Crystal  Space group  Case  lab value  Functional  Remark  Result
MnCo3  P63/mmc  +1% biaxial strain in the (0001) plane  unstrained Co0.75Mn0.25 (alloy, Fm-3m): saturation moment per atom = 0.5 μB (magnetisation)  PBEsol  -  magnetic moment 0.52 μB/atom
LiMgIr4Sn4  Pmm2  +1.5% biaxial strain in the (001) plane  -  r²SCAN  -  maximum first-shell bond length around magnesium 3.221 angstrom; ε⊥ (normal to the (001) plane) -1.691 %
PdRhCaGe₂  I-4m2  -  -  PET-OMat-S (machine-learned potential)  without LO-TO splitting  highest optical phonon frequency at Γ 225 1/cm
ZrKTe₂  R3m  -  -  r²SCAN+SOC  -  theoretical band gap 0.00 eV